PBEsol+D3(BJ) predicts that Sr3O2Te in P-3m1, trigonal has a theoretical E_gap of 0.18 eV.

GGA-PBE gives Ag11CuSn4 in Fmm2, orthorhombic ((010) plane strained biaxially by +3%) a theoretical E_gap of 0.00 eV.

r²SCAN gives SiSn in Pmma, orthorhombic ((001)-plane biaxial strain: +1.5%, cell clamped out of plane) a theoretical E_gap of 0.00 eV.

LDA predicts that NaAs in P212121 (at 4 GPa) (remark: doubtful: the cell may not be fully relaxed) has a theoretical E_gap of 0.55 eV.

Experimentally, CdZnSe2 (alloy, F-43m) has a band gap of 2.1 eV (experimental value quoted from Adachi's 2009 compilation). GW (G0W0 from PBE) gives CdZnSe2 in R3m a theoretical E_gap of 1.55 eV.

As measured, unstrained Li2GeO3 (Cmc21) has an optical gap of 6.0 eV. HSE06@PBE gives Li2GeO3 in Cmc21, orthorhombic ((001) plane strained biaxially by -0.8%) a theoretical E_gap of 5.59 eV.

PBE0 predicts that W2MoSi6 in C222, orthorhombic ((001) plane strained biaxially by -0.5%) has a theoretical E_gap of 1.04 eV.

r²SCAN predicts that AgCuSe in Cmcm, orthorhombic has a theoretical E_gap of 0.16 eV.